{"formula": "trigonal B1 Ga2 P3", "sg": "P3m1", "xc": "evGW0@r²SCAN", "calculated lowest direct band-gap energy E_dir [eV]": 1.847}
{"formula": "rhombohedral Cl1 H6 I1 O2", "sg": "R3m", "case": "biaxial ε∥ = -1%, (0001) plane", "xc": "r²SCAN+D3(BJ)", "calculated lowest direct band-gap energy E_dir [eV]": 5.106}
{"formula": "trigonal Ge3 S5 Te1", "sg": "P31m", "xc": "r²SCAN+rVV10", "calculated lowest direct band-gap energy E_dir [eV]": 0.738}
{"formula": "cubic beryllia", "sg": "Pm-3n", "xc": "HSE06 hybrid DFT", "calculated lowest direct band-gap energy E_dir [eV]": 7.015, "measured": "BeO (wurtzite, P63mc): band gap = 10.6 eV"}
{"formula": "rhombohedral zinc silicon nitride", "sg": "R-3m", "case": "+1% [11-20] uniaxial strain, lateral dimensions fixed", "xc": "DSH", "calculated lowest direct band-gap energy E_dir [eV]": 4.583}
{"formula": "monoclinic gold monosulfide", "sg": "C2/m", "case": "(100)-plane biaxial strain: -2.25%, cell clamped out of plane", "xc": "B3PW91", "calculated lowest direct band-gap energy E_dir [eV]": 2.569}
{"formula": "tetragonal Cd1 K1 O4 P1", "sg": "I-4", "xc": "GW (G0W0 from r²SCAN)", "calculated lowest direct band-gap energy E_dir [eV]": 6.417}
{"formula": "trigonal Cl6 Cs2 In1 Li1", "sg": "P-3m1", "case": "+0.75% strain applied along the [1-100] axis", "xc": "HSE06 hybrid DFT", "calculated lowest direct band-gap energy E_dir [eV]": 5.096, "strain energy [meV/atom]": 0.105, "longitudinal stress in uniaxial tension (+) or compression (−) [GPa]": 0.139}
{"formula": "tetragonal Cu4 Hf1 Te4", "sg": "I-42m", "xc": "BLYP", "calculated lowest direct band-gap energy E_dir [eV]": 1.538}
{"formula": "α-cristobalite germanium oxide", "sg": "P41212", "case": "biaxial ε∥ = -0.5%, (100) plane", "xc": "revM06", "calculated lowest direct band-gap energy E_dir [eV]": 7.638, "measured": "unstrained GeO2 (rutile, P42/mnm): band gap = 4.68 eV (10 K, optical absorption)"}
{"formula": "tetragonal As1 Cd1 Cs1", "sg": "P4/nmm", "xc": "LAK", "calculated lowest direct band-gap energy E_dir [eV]": 0.683}
{"formula": "rhombohedral S3 Se1 Te1 Zn5", "sg": "R3m", "case": "biaxial ε∥ = -1.5%, (10-10) plane", "xc": "r2SCAN meta-GGA", "calculated lowest direct band-gap energy E_dir [eV]": 0.735}
{"formula": "tetragonal Li2 Mg1 Si1 Te4", "sg": "I-42m", "case": "-2% strain applied along the [100] axis", "xc": "DFT (PBEsol)", "calculated lowest direct band-gap energy E_dir [eV]": 1.475}
{"formula": "In2Sb2S3Se3", "sg": "R3m", "case": "+2% biaxial strain in the (0001) plane", "xc": "DSH", "calculated lowest direct band-gap energy E_dir [eV]": 1.445}
{"formula": "MgCdSi2As4", "sg": "I-4", "case": "+1.2% uniaxial strain along [110]", "xc": "HSE06 hybrid DFT", "calculated lowest direct band-gap energy E_dir [eV]": 1.829}
{"formula": "tetragonal Be1 Br4 Cu2", "sg": "I-42m", "xc": "DFT-LDA", "calculated lowest direct band-gap energy E_dir [eV]": 1.909}